DFT results

Compound; Symmetry; System; Theory; Remark; Result; lab value
AlGa2N3; Cmc2_1; -; a calculation of effective masses (r²SCAN on HSE06's structure, without spin-orbit coupling); -; "m*_DOS,e 0.25 m_e; m*_DOS,h 2.37 m_e; average hole effective mass 1.62 m_e; minimum interband spacing to the next-higher band over near-edge electron states 2.27 eV; lightest principal electron mass 0.24 m_e; electron effective mass in the heaviest direction 0.26 m_e"; -
B20 RuGe; P2_13; start: r²SCAN; G0W0 from r²SCAN; -; "minimum direct gap from r²SCAN-based G₀W₀ 0.41 eV; ΔE_g (direct minus fundamental, G0W0 from r²SCAN) 0.12 eV"; band gap = 0.15 eV (B20 cubic, ceramic, electrical resistivity)
CsCrN2; Fd-3m; -; r2SCAN meta-GGA; -; "root-mean-square Fermi speed ⟨v_F²⟩^(1/2) 4.98 10⁵ m/s; ħω_p,a 3.02 eV; plasma frequency along the b axis 3.02 eV; c-axis plasma energy ħω_p 3.02 eV"; -
AlZnAsSe; R3m; -; r²SCAN+rVV10; -; "crystallographic density D_x 4.53 g/cm3; energy above the convex hull of competing phases 1 meV atom⁻¹; cohesive energy per atom 3.51 eV per atom"; -
zirconium oxide (ZrO2); P4_2/nmc; -; r2SCAN meta-GGA; -; "crystallographic density D_x 6.04 g/cm3; cohesive energy per atom 7.51 eV per atom"; "density = 5.94 g/cm³ (tetragonal); ZrO2 (monoclinic, P21/c): cohesive energy = 7.63 eV per atom (atomization enthalpy at 298 K, thermochemical cycle)"
Nb3NaTe4O16; P2_1/m; -; TASK; -; theoretical band gap 2.80 eV; -
marcasite-type RuP2; Pnnm; -; HSE06 hybrid DFT; -; E_form -0.83 eV per atom; -
PtSbTe; P2_13; -; r2SCAN meta-GGA; -; magnetic moment 0.00 μB per atom; -
Be2LiNa2F7; P-42_1m; (101) surface; r2SCAN meta-GGA; -; surface energy per unit area 0.41 J m⁻²; -
Mn2Y2O7; Fd-3m; -; r²SCAN with the gap of HSE06, with independent particles; -; "optical constant k of the film at 193 nm 1.07; film refractive index at 193 nm 1.64"; -
GaZn2AgSe4; I-42m; -; ensemble Monte Carlo (on r²SCAN's valleys corrected by HSE06); -; "drop in electron drift velocity from its peak to its value at twice the peak field 36 %; peak electron drift velocity 1.84 10⁷ cm/s; field required for 90% of maximum electron velocity 17 kV/cm; MC-simulated electron mobility μ_n along the applied field 1100 cm²/Vs; electron peak-velocity field 23 kV/cm; mean electron energy ⟨E⟩ (F = 100 kV/cm) 1.094 eV"; -
CaNiBN; P4/nmm; -; r2SCAN meta-GGA; -; "crystallographic density D_x 4.40 g/cm3; energy above the convex hull of competing phases -59 meV atom⁻¹; cohesive energy per atom 5.41 eV per atom; total density of states (TDOS) at E_F 0.12 per eV per atom"; density = 4.309 g/cm³ (tetragonal, from X-ray cell)
Bi4CaO9; P2/c; -; r²SCAN+rVV10; -; average volume per atom 14.4 Å3/atom; -
V5Ge3; P63/mcm; -; r2SCAN meta-GGA; -; E_form -0.38 eV per atom; V5Ge3 (tetragonal, I4/mcm): formation enthalpy = -331.8 kJ/mol (298 K)
B3 beryllium telluride; -; -; DD-r²SCANH with spin-orbit coupling; -; theoretical band gap 2.74 eV; band gap = 2.8 eV (zinc blende, 300 K, indirect, optical reflection)
CeMg2Si2-type Pd2BaAs2; -; (113) surface; r2SCAN meta-GGA; -; workfunction 3.54 eV; -
SnZn2SiP4; I-4; -; Boltzmann equation in r²SCAN; -; "off-diagonal fraction κ_OD/κ_L at 300 K (BTE, r2SCAN) 0.28 %; ratio of maximum to minimum directional lattice thermal conductivity at 300 K from the Boltzmann transport equation with the r2SCAN functional 1.12; r2SCAN BTE phonon thermal conductivity κ_ph in the direction of poorest heat conduction at 300 K 25.67 W m-1 K-1; average phonon linewidth-to-frequency ratio at 300 K from the Boltzmann transport equation with r2SCAN 0.83 %; average lattice thermal conductivity at 300 K (r2SCAN) 27.8 W m-1 K-1"; -
AgMnVO4; Pnma; -; derived from Berry phases for the Born charges (r²SCAN+U); -; largest principal Born effective charge of V 4.32 e; -
Co2GeAs; P2_1/c; (100) surface, nonmagnetic calculation; DFT (PBEsol); -; surface energy per unit area 1.93 J m⁻²; -
Cu3SbS3; P2_12_12_1; (010) surface; r²SCAN+rVV10; perhaps lowered by a distortion; surface energy per unit area 0.54 J m⁻²; -
Zr7Hf; Immm; -; r2SCAN meta-GGA; -; "relative width of the superconducting gap distribution on the Fermi surface (r2SCAN functional) 49 %; r2SCAN superconducting coherence length in the clean limit 18 nm; intrinsic London penetration depth calculated with r²SCAN 99 nm; twice the first moment of the Eliashberg function α²F(ω) in r2SCAN 201 meV²; logarithmic moment ω_log of the Eliashberg spectral function at the r2SCAN level 12.7 meV"; -
BeCd3Te4; I-42m; -; HSE06 hybrid DFT; -; theoretical band gap 2.00 eV; -
Al5Si; P4/mmm; -; PBEsol with the coupling to phonons; -; γ 9.89 mJ/(mol K²); -
ZrCo4B4; P42/n; -; r2SCAN meta-GGA; -; average volume per atom 9.2 Å3/atom; -